Simulation summary

Within HSE03, LaCu₂InO₄ [C2/m, monoclinic] (ε_biax = +2% in the (001) plane, all other strains zero) is found to have a calculated energy gap of 1.85 eV.
Measurements on GeO2 (rutile, P42/mnm) find a band gap of 4.68 eV (10 K, optical absorption). alpha-cristobalite GeO2 [P41212] was studied in PBE0, where its calculated energy gap equals 6.11 eV.
Within SCAN, SrPbSn₂O₆ [I4̄2m, tetragonal] is found to have a calculated energy gap of 1.85 eV.
Measurements on unstrained InGaZnO4 (R-3m) find a band gap of 3.5 eV (single crystal). Within optB88-vdW, InGaZnO₄ [R3m, rhombohedral] (-1.5% [112̄0] uniaxial strain) is found to have a calculated energy gap of 1.20 eV.
Within PBE+D3(BJ), SnSbBr [P3m1, trigonal] is found to have a calculated energy gap of 0.00 eV.
Within MS2, Pb₂OTe [P4̄m2, tetragonal] is found to have a calculated energy gap of 0.00 eV.
Within DFT-LDA, HfZrO4 [Pmmn] (+1% uniaxial strain along [100], other dimensions held) is found to have a calculated energy gap of 4.05 eV.
PdNiTe4 [P2/m] was studied in GGA-PBE, where its calculated energy gap equals 0.00 eV.
HfZr₂TiO₈ [Pm, monoclinic] (shear strain of +1.2% between the [010] and [100] directions) was studied in HSE, where its calculated energy gap equals 3.88 eV.
ZrPtS₄ [P2/m, monoclinic] (-3% isotropic strain within the (100) plane) was studied in rSCAN, where its calculated energy gap equals 0.58 eV.
Ga₄Al₂P₅Sb [Cm, monoclinic] (-1.6% isotropic strain within the (010) plane) was studied in vdW-DF-C09, where its calculated energy gap equals 0.71 eV.
W₃NbS₄Te₄ [Pm, monoclinic] was studied in GGA-PBEsol, where its calculated energy gap equals 0.00 eV.
In the lab, unstrained Fe (Im-3m) shows a band gap of 0 eV (a metal, no gap). Within DFT-LDA, bcc Fe (uniaxial strain ∥ [110]: +2.25%, transverse dimensions constant) is found to have a calculated energy gap of 0.00 eV.
Experimentally, HfO2 (monoclinic, P21/c) at ambient pressure has a band gap of 5.7 eV. Within GW (G0W0 from PBEsol), t-HfO₂ (under 8 GPa) is found to have a calculated energy gap of 5.99 eV.
TlTi5Se8 [C2/m] (at 3 GPa) was studied in DFT-LDA, where its calculated energy gap equals 0.00 eV.
Within GGA-PBE, B2 WMo (P4/mmm symmetry prior to optimization) is found to have a calculated energy gap of 0.00 eV.
Within GGA-PBEsol, Ag₃AuCu₂Sn₂ [Amm2, orthorhombic] (-0.75% isotropic strain within the (001) plane) is found to have a calculated energy gap of 0.00 eV.
As measured, unstrained SiC (6H, P63mc) has a band gap of 2.86 eV (298 K, indirect). 6H-SiC (+2.4% isotropic strain within the (112̄0) plane) was studied in GFN1-xTB (tight binding), where its calculated energy gap equals 2.13 eV.
ZrGe₂SiSe₈ [C2/m, monoclinic] was studied in DFT-LDA, where its calculated energy gap equals 0.00 eV.
Within r2SCAN+D3(BJ), Hg₃S₂Te [I4̄m2, tetragonal] (at the lattice parameters of Cd₃S₂Te) is found to have a calculated energy gap of 0.00 eV.
Ba₂PbSnF₈ [P4mm, tetragonal] was studied in HSE06@PBE, where its calculated energy gap equals 4.43 eV.
Within mBJ, Mg₂ZnO₃ [P3m1, trigonal] (-2.4% isotropic strain within the (0001) plane) is found to have a calculated energy gap of 3.76 eV.
Within GGA-PBEsol, Ruddlesden–Popper Sr₃Co₂O₅Cl₂ (ε_biax = +2% in the (001) plane, all other strains zero) is found to have a calculated energy gap of 0.00 eV.
Within GGA-PBE, Zr₄C₃N [R3̄m, rhombohedral] (-1.6% isotropic strain within the (101̄0) plane) is found to have a calculated energy gap of 0.00 eV.
trirutile Ta₂VO₆ was studied in GGA-PBE, where its calculated energy gap equals 0.00 eV.
Within DFT-LDA, Mn₆PtNi [P4/mmm, tetragonal] is found to have a calculated energy gap of 0.00 eV.
In experiments on SnSSe (alloy, P-3m1), the band gap is 1.59 eV (nanostructure, diffuse reflectance). Within GW (G0W0 from PBE), 1T-SnSSe is found to have a calculated energy gap of 1.39 eV.
SnSiC₂ [P3m1, trigonal] was studied in PBE0, where its calculated energy gap equals 2.60 eV.
Within HSE, WSTe [Cm, monoclinic] (-2.4% [100] uniaxial strain) is found to have a calculated energy gap of 1.21 eV.
Within HSE06@PBE, BaTeSe [Fmmm, orthorhombic] (-1% isotropic strain within the (010) plane) is found to have a calculated energy gap of 1.17 eV.
In experiments on unstrained BeSe (F-43m), the band gap is 4.2 eV. Within GW (G0W0 from PBE), wurtzite BeSe (+3% isotropic strain within the (0001) plane) is found to have a calculated energy gap of 4.44 eV.
Within HSE, CdZnSeTe [P3m1] is found to have a calculated energy gap of 1.55 eV.